Simulation summary

| Compound | Space group | System | Method | Result | lab value |
|---|---|---|---|---|---|
| ordered Na0.25Li1.75Se | P-43m, no. 215 | - | PET-OMAD-S (machine-learned potential) | K0 32 GPa | - |
| Mg2Si | Fm-3m, no. 225 | under uniaxial strain of -1.5% in the [001] direction | PET-OMat-S (machine-learned potential) | atomic volume 21.3 Å3/atom | unstrained Mg2Si (Fm-3m): volume = 21.22 Å³/atom (diffraction) |